Simulation summary

Within PET-OMat-S (machine-learned potential), In2PAs (Cm) is found to have a ΔHf of -0.23 eV atom⁻¹. Within DFT-PBE, La1 Lu1 O6 Ti2 (No. 123) is found to have a ΔHf of -3.03 eV atom⁻¹. O6 Si2 Sn1 (No. 21) was studied in DFT-r2SCAN (remark: doubtful: it includes the strain energy of another functional's geometry), where its ΔHf equals -2.50 eV atom⁻¹. Cd3SSe2 (Immm) was studied in DFT-PBEsol (remark: doubtful: it includes the strain energy of another functional's geometry), where its ΔHf equals -0.47 eV atom⁻¹. Within DFT (LDA), InGaAlSb3 (Cm) (started as Cm (form 1)) is found to have a ΔHf of -0.14 eV atom⁻¹. Within SevenNet-0 (machine-learned potential), TiCoSi (P-62m) is found to have a ΔHf of -0.84 eV atom⁻¹. Within DFT-r2SCAN, Ag3 Cu1 In4 (No. 25) is found to have a ΔHf of 0.05 eV atom⁻¹. cubic Pt₃Al was studied in DFT-PBE, where its ΔHf equals -0.67 eV atom⁻¹. As measured, Pt3Al (P4/mbm) has a formation enthalpy of -280 kJ/mol, or -0.7255 eV/atom (quoted from the de Boer 1988 and Pretorius 1991 compilations). Bi1 Te4 V1 (No. 31) was studied in PBE+D3(BJ), where its ΔHf equals -0.14 eV atom⁻¹. Within DFT-PBE, Bi2 Co3 S2 (No. 12) is found to have a ΔHf of -0.24 eV atom⁻¹. C2 N1 Ta3 V3 (No. 143) was studied in DFT-r2SCAN, where its ΔHf equals -0.74 eV atom⁻¹. Within PET-OMat-S (machine-learned potential), Cu3 Mn1 (No. 123) (remark: not the ground state) is found to have a ΔHf of 0.10 eV atom⁻¹.